Computed values

## monoclinic Ba6SbB3S12 (P21/c, monoclinic)
rev-vdW-DF2 results
formation energy per atom: -1.52 eV atom⁻¹

## Ta2NiS5 (Cmcm)
r2SCAN meta-GGA results
a-axis length: 3.438 Å
unit cell dimension b: 12.793 Å
unit-cell edge length c: 15.181 Å
experiment: a = 3.415, b = 12.146, c = 15.097 Å (orthorhombic, earlier experimental structure determination, on the paper's own axes)

## orthorhombic SnCsI3 (Pnma, orthorhombic), lattice parameters and atomic positions from r2SCAN+rVV10
G0W0@r2SCAN results
remark: it relaxed far from the starting structure
calculated bandgap energy: 1.53 eV

## L21 MnRu2Ge
rev-vdW-DF2 results
remark: in its own antiferromagnetic order
net magnetic moment μ: 0.00 Bohr magnetons per atom

## monoclinic RhSi (P21/c, monoclinic)
BEEF-vdW results
a-axis length: 4.623 Å
unit cell dimension b: 4.616 Å
unit-cell edge length c: 5.599 Å
angle β between lattice vectors a and c: 115.62 deg
experiment: a = 4.588, b = 4.568, c = 5.535 Å (on the paper's own axes)

## tetragonal Rh2GdSi2 (I4/mmm, tetragonal)
RPBE results
sound velocity, longitudinal: 5.58 km s⁻¹
shear wave velocity: 3.23 km s⁻¹
characteristic Debye temperature Θ: 414 K

## chalcopyrite MnGeAs2
HSE06+D3 results
calculated minimum direct band gap: 2.17 eV

## hcp Cd
revPBE results
V/N: 23.9 Å³ per atom
experiment: volume = 21.59 Å³/atom (diffraction)

## Cu3CdTi4O12 (Im-3)
HSE06 hybrid DFT results
a-axis length: 7.372 Å
experiment: a = 7.384 Å (ceramic)

## orthorhombic MgTe2O5 (Pbcn, orthorhombic)
r2SCAN+D3 results
high-frequency dielectric constant ε∞: 4.21

## CuHg(SeO3)2 (P21/c)
r2SCAN meta-GGA results
formation energy per atom: -0.75 eV atom⁻¹

## hexagonal close-packed Tm
AM05 results
remark: 4f moments left out
net magnetic moment μ: 0.00 Bohr magnetons per atom
experiment: saturation moment per atom = 7.14 μB